Calculated properties

Ba2GeTe3 [P-3m1]
functional: HSE06
atomic volume: 38 Å³ per atom

tetragonal intermetallic IrSn2 [I4/mcm]
functional: MACE-MPA-0 (machine-learned potential)
atomic volume: 20 Å³ per atom
experiment: IrSn2 (Fm-3m): volume 21.22 Å³/atom (diffraction)

rhombohedral Sc2GeAt2 [R-3m], biaxially strained by -2% in the (0001) plane
functional: r2SCAN+D3(BJ)
atomic volume: 29 Å³ per atom

Li2V2Se3S [P3m1]
functional: PBEsol
atomic volume: 16 Å³ per atom

ScTaCo4Ga2 [P-6m2]
functional: HSE06
remark: doubtful
atomic volume: 15 Å³ per atom

tetragonal intermetallic Rh6CoNiAl8 [I4/mmm], biaxially strained by +1.5% in the (001) plane
functional: r²SCAN
atomic volume: 13 Å³ per atom

tetragonal yttrium gold antimonide (Y4Au3Sb) [I4/mmm]
functional: HSE06
atomic volume: 24 Å³ per atom

La2AsTe [P63/mmc]
functional: MACE-MPA-0 (machine-learned potential)
atomic volume: 32 Å³ per atom

cubic Fe [Fm-3m]
functional: MACE-MPA-0 (machine-learned potential)
atomic volume: 10 Å³ per atom
experiment: volume 11.58 Å³/atom (diffraction)

monoclinic C5H8Cl8Nb2O5 [P21/c]
functional: rVV10
atomic volume: 16 Å³ per atom
experiment: volume 15.98 Å³/atom (173 K, diffraction)

h-BN [P63/mmc], biaxially strained by -4.5% in the (0001) plane
functional: LDA
atomic volume: 8 Å³ per atom
experiment: unstrained BN (P63/mmc): volume 9.04 Å³/atom (diffraction)

C40 VSi2 [P6222], -2% uniaxial strain along [0001]
functional: r²SCAN
atomic volume: 12 Å³ per atom
experiment: unstrained VSi2 (P6422): volume 12.82 Å³/atom (diffraction)

trigonal Hf4ZrS9Te [P3m1], biaxially strained by +1% in the (0001) plane
functional: r2SCAN+D3(BJ)
atomic volume: 23 Å³ per atom

rhombohedral Cd4STe3 [R3m]
functional: PET-MAD-S 1.6 (machine-learned potential)
atomic volume: 33 Å³ per atom

CoSi2 [I4/mcm]
functional: r²SCAN
atomic volume: 12 Å³ per atom
experiment: CoSi2 (Fm-3m): volume 12.87 Å³/atom (diffraction)

tetragonal Sb2Al2NAs3 [P-4m2]
functional: TM
atomic volume: 23 Å³ per atom